First-principles data

| compound | space group | system | method | volume per atom [Å³/atom] | experiment |
|---|---|---|---|---|---|
| Al6Sb5Bi | P-4m2, #115 | - | PBE | 31 | - |
| GaAlNP | P3m1, #156 | under biaxial strain of -1% in the (10-10) plane | r²SCAN+rVV10 | 15 | - |
| InGaO3 | R3c, #161 | - | r2SCAN | 11 | InGaO3 (P63/mmc): volume = 11.42 Å³/atom (diffraction) |
| VNbO4 | I-4m2 | -0.75% uniaxial strain along [001] | PET-OMat-S (machine-learned potential) | 13 | - |